Compound & Space group & Case & Method & Remark & Result & observed \\
\hline
Sn$_3$O & P4/mmm & - & PET-MAD-S 1.6 (machine-learned potential) & - & average volume per atom 23 Å³ per atom & - \\
alpha-perfluoromethane & C2/c & under 1 GPa pressure & PBEsol+D3(BJ) & - & calculated bandgap energy 11.2 eV & - \\
Ga$_6$NP$_5$ & P3m1 & ε$_{biax}$ = +0.5% in the (0001) plane & PET-OMat-S (machine-learned potential) & - & ΔE vs. the undeformed cell 0.547 meV atom⁻¹; mean in-plane stress (negative in compression) 0.897 GPa & - \\
ZrAgSi$_2$ & P4/nmm & - & PBEsol & - & bulk modulus 132 GPa & - \\
Ba$_2$ZrPdO$_6$ & Fm$\bar{3}$m & - & MACE-MPA-0 (machine-learned potential) & - & lowest ω$_{opt}$(Γ) (< 0 if imaginary) 92.77 cm-1 & - \\
AgCu3 & C2/m & -1.2% biaxial strain in the (001) plane & PBEsol & - & average volume per atom 13 Å³ per atom & - \\
MoPd8 & I4/mmm & +0.75% biaxial strain in the (001) plane & HSE06 & - & calculated bandgap energy 0.0 eV & - \\
Sr$_3$Lu$_2$O$_5$Te & P4/mmm & - & SevenNet-l3i5 (machine-learned potential) & without LO-TO splitting & highest phonon wavenumber at q = 0 (without LO–TO splitting) 673 cm-1 & - \\
K4Na2SbBi & P-6m2 & - & HSE06 & - & average volume per atom 39 Å³ per atom & - \\
ScAuAl & P$\bar{6}$2c & - & PBEsol & doubtful: the k-mesh, or the interpolation on it, may be too coarse & unit-cell parameter a 7.115 Å; c-axis length 7.435 Å; minimum first-shell coordination distance d$_{min}$ of Sc 2.835 Å; longest center-to-vertex distance in the Sc coordination polyhedron 3.165 Å & a = 7.229, c = 7.242 Å (single crystal, 295 K, single-crystal X-ray diffraction) \\
In$_7$P$_5$As$_2$ & I$\bar{4}$m2 & - & r²SCAN & - & heat of formation -0.4 eV/atom & - \\
LaRu$_2$Si & Cmcm & - & r²SCAN & - & unit-cell parameter a 4.357 Å; unit-cell parameter b 16.31 Å; c-axis length 4.284 Å; mass density 8.055 g/cc; mean nearest-neighbor separation 2.563 Å; minimum first-shell coordination distance d$_{min}$ of Si 2.399 Å & - \\
SrCuSF & P4/nmm & under uniaxial strain of -3.6% in the [001] direction & PBEsol & - & electron band mass 0.32 m_0 & - \\
Ruddlesden-Popper dibarium stannate & I4/mmm & +2% strain along [110], no Poisson relaxation & PBEsol & - & calculated bandgap energy 2.6 eV & - \\
ordered In$_{0.6}$Al$_{0.4}$Sb & C2/m & - & PBEsol & - & heat of formation 0.0 eV/atom & - \\
LaYFe$_2$CSi$_2$ & Cm & - & r²SCAN & - & density of states N(E) averaged over approximately E$_F$ ± 0.2 eV 0.411 states/eV per atom & - \\
C$_4$H$_9$NO$_3$ & P2$_1$2$_1$2$_1$ & - & MACE-MPA-0+D3(BJ) (machine-learned potential) & - & heat of formation -0.7 eV/atom & formation enthalpy -776.3 kJ/mol, or -0.4733 eV/atom \\
In$_5$AlP$_5$Bi & P3m1 & - & vdW-DF-C09 & doubtful: it includes the strain energy of another functional's geometry & heat of formation -0.1 eV/atom & - \\
ordered HgSe$_{0.125}$Te$_{0.875}$ & R3m & using the Cd$_8$SeTe$_7$ cell parameters & r²SCAN & - & calculated bandgap energy 0.0 eV & - \\
ZrCo$_2$Si$_3$ & I4/mmm & - & r²SCAN & - & heat of formation -0.6 eV/atom & - \\
Mg$_2$Cd$_5$Te$_7$ & R3m & - & PBEsol & - & average volume per atom 34 Å³ per atom & - \\
Mo3CrN4 & R-3m & - & PBEsol & doubtful & heat of formation -0.4 eV/atom & - \\
HfVS$_3$Te & P3m1 & - & r²SCAN+rVV10 & - & unit-cell parameter a 3.571 Å; c-axis length 12.29 Å; mass density 5.544 g/cc; mean nearest-neighbor separation 2.512 Å; minimum first-shell coordination distance d$_{min}$ of Te 2.790 Å; longest center-to-vertex distance in the Te coordination polyhedron 2.790 Å & - \\
VMnIrCo & Pmmm & - & LDA & without LO-TO splitting & highest phonon wavenumber at q = 0 (without LO–TO splitting) 256 cm-1 & - \\
HfZrTi2Se8 & - & sheet, -0.5% uniaxial strain in its plane, at right angles to a shortest lattice vector & MS2 & - & ionization potential (IP) 5.5 eV & - \\
Ta$_4$IrCu$_3$ & Pmmm & under uniaxial strain of +0.75% in the [010] direction & HSE06 & - & calculated bandgap energy 0.0 eV & - \\
WC-type vanadium(IV) carbide & - & - & HSE03 & - & calculated bandgap energy 0.0 eV & VC (NaCl type, Fm-3m): band gap 0 eV (a metal, no gap) \\
K$_3$AsP$_2$ & C2/c & under uniaxial strain of +1.6% in the [100] direction & PBEsol & - & unit-cell parameter a 9.799 Å; unit-cell parameter b 9.774 Å; c-axis length 8.657 Å; mass density 2.187 g/cc; mean nearest-neighbor separation 2.727 Å; minimum first-shell coordination distance d$_{min}$ of K 3.211 Å & - \\
InAlPAs & Pmn2$_1$ & - & HSE06@PBE & - & calculated E$_g$ (direct) 1.973 eV & - \\
CsLaTi2O6 & P4/mmm & - & r²SCAN & doubtful & electron band mass 0.69 m_0 & - \\
C$_4$H$_9$PO$_4$Se & Pc & - & HSE06+D3 & - & mass density 1.786 g/cc; mean nearest-neighbor separation 1.252 Å; unit-cell parameter a 7.361 Å; unit-cell parameter b 5.185 Å; c-axis length 13.48 Å; angle between the a and c axes of the conventional cell 123.4 deg & - \\
Na2LaBiSe4 & P2/m & - & r²SCAN0 & - & calculated E$_g$ (direct) 3.353 eV & - \\